{"compound": "KAu2P2", "space_group": "I4/mmm", "method": "WC", "density of states within about 0.2 eV of the Fermi level [states/eV per atom]": 0.242}
{"compound": "Cu2InAlSe4", "space_group": "I-4", "method": "vdW-DF3-opt2", "volume [Å³ per atom]": 23.2}
{"compound": "As₂Ga₇P₂Sb₃", "space_group": "#160", "method": "r2SCAN0", "calculated smallest direct gap [eV]": 1.039}
{"compound": "Co3NiGa4Ge4", "space_group": "I-42m", "method": "PET-OMat-S (machine-learned potential)", "remark": "not the ground state", "energy of formation [eV per atom]": -0.22}
{"compound": "CCs₂N₂", "space_group": "#12", "method": "SCAN+rVV10", "volume [Å³ per atom]": 23.5}
{"compound": "KTaAs2", "space_group": "I-42d", "system": "-0.8% biaxial strain in the (001) plane", "method": "GW (G0W0 from HSE06)", "calculated band gap [eV]": 1.08}
{"compound": "B1 InSe", "method": "GGA-PBEsol", "volume [Å³ per atom]": 24.5}
{"compound": "Rh₃SbZn₂", "space_group": "#164", "method": "HSE", "density of states within about 0.2 eV of the Fermi level [states/eV per atom]": 0.327, "shear modulus (Hill average) [GPa]": 65.53, "Young's modulus (Hill average) [GPa]": 176.3, "elastic constant C11 [GPa]": 289.9, "elastic constant C12 [GPa]": 140.7, "elastic constant C13 [GPa]": 136.9}
{"compound": "MoPTi", "space_group": "#59", "method": "MS-B86bl", "calculated band gap [eV]": 0.00}
{"compound": "brookite O₂Ti", "space_group": "#61", "observed": "O2Ti (rutile, P42/mnm): highest zone-centre phonon 826 cm⁻¹ (Raman-active B2g mode)", "method": "GFN1-xTB (tight binding)", "remark": "without LO-TO splitting", "top optical phonon [cm⁻¹]": 743}
{"compound": "kesterite Ag₂Se₄SiZn", "method": "r2SCAN+rVV10", "remark": "doubtful: it includes the strain energy of another functional's geometry", "energy of formation [eV per atom]": -0.44}
{"compound": "F₅PdRb₂", "space_group": "#123", "system": "at 2.5 GPa", "method": "PET-MAD-S 1.6 (machine-learned potential)", "lowest optical phonon at the zone centre (negative if imaginary) [cm⁻¹]": 73.08}
{"compound": "CoTi₂", "space_group": "#139", "method": "HSE", "net moment [μB per atom]": 0.17}
{"compound": "Au5Sn", "space_group": "R32", "system": "at 20 GPa", "method": "OFR2", "density of states within about 0.2 eV of the Fermi level [states/eV per atom]": 0.242}
{"compound": "Ga₈Se₇Te", "space_group": "#156", "system": "uniaxial [112̄0] strain of +1.5%, laterally clamped", "method": "r2SCAN+D3(BJ)", "calculated smallest direct gap [eV]": 0.973}
{"compound": "zinc-blende GeSi", "space_group": "#216", "system": "(111) in-plane biaxial strain of +2.4%", "method": "Tersoff (force field)", "energy relative to the unstrained cell [meV/atom]": 14.72, "mean in-plane stress, positive in tension [GPa]": 4.451}
{"compound": "B₂NP", "space_group": "#122", "method": "r²SCAN", "remark": "without LO-TO splitting", "top optical phonon [cm⁻¹]": 930}
{"compound": "KNaSe", "space_group": "P4/nmm", "method": "GGA-PBEsol", "elastic constant C33 [GPa]": 37.04, "elastic constant C44 [GPa]": 11.64, "Poisson's ratio (Hill average)": 0.264, "longitudinal speed of sound in a polycrystal [km/s]": 3.727, "transverse speed of sound in a polycrystal [km/s]": 2.110, "elastic Debye temperature [K]": 229.1}
{"compound": "Al₂Pd", "space_group": "#225", "method": "PET-MAD-S 1.6 (machine-learned potential)", "volume [Å³ per atom]": 17.3}
{"compound": "F₄MoN₂", "space_group": "#2", "method": "rMS-RPBEl", "remark": "doubtful: it includes the strain energy of another functional's geometry", "energy of formation [eV per atom]": -1.45}
{"compound": "Se₆TeZr₂", "space_group": "#12", "method": "rVV10", "volume [Å³ per atom]": 27.7}
{"compound": "Be₆CdS₇", "space_group": "#160", "method": "r2SCAN+rVV10", "hole mass (harmonic mean over directions) [m_e]": 0.740}
{"compound": "Cu₂Ga₂SSe₃", "space_group": "#5", "method": "HSE", "volume [Å³ per atom]": 21.3}
{"compound": "C₂Nb₃", "space_group": "#127", "method": "r²SCAN", "calculated band gap [eV]": 0.00}
{"compound": "zinc-blende BeTe", "observed": "BeTe (F-43m): highest zone-centre phonon 461 cm⁻¹ (film, Raman scattering)", "method": "GGA-PBEsol", "remark": "without LO-TO splitting", "top optical phonon [cm⁻¹]": 472}
{"compound": "CuIrMg₄", "space_group": "#97", "method": "vdW-DF3-opt2", "energy of formation [eV per atom]": -0.28}
{"compound": "FeRuScTi", "space_group": "#216", "method": "AM05", "density of states within about 0.2 eV of the Fermi level [states/eV per atom]": 0.871, "mean Fermi velocity [10⁵ m/s]": 3.692, "spin polarisation near the Fermi level [%]": -19.21, "largest spin moment on one atom [μB]": 0.207}
{"compound": "As₇BGa₅In", "space_group": "#160", "method": "GFN1-xTB (tight binding)", "elastic constant C44 [GPa]": 25.72, "Poisson's ratio (Hill average)": 0.324, "Vickers hardness (empirical estimate) [GPa]": 3.940, "longitudinal speed of sound in a polycrystal [km/s]": 4.369, "transverse speed of sound in a polycrystal [km/s]": 2.229, "elastic Debye temperature [K]": 263.1}
{"compound": "VCrPt4", "space_group": "Pmmm", "method": "HSE", "net moment [μB per atom]": 0.81}
{"compound": "SrNiSn2Si", "space_group": "I4mm", "method": "HSE", "remark": "without LO-TO splitting", "top optical phonon [cm⁻¹]": 335}
{"compound": "GeSi₃", "space_group": "#122", "method": "Tersoff (force field)", "lowest optical phonon at the zone centre (negative if imaginary) [cm⁻¹]": 188.1}
{"compound": "ScAlN2", "space_group": "P2/m", "method": "revM06", "calculated band gap [eV]": 3.67}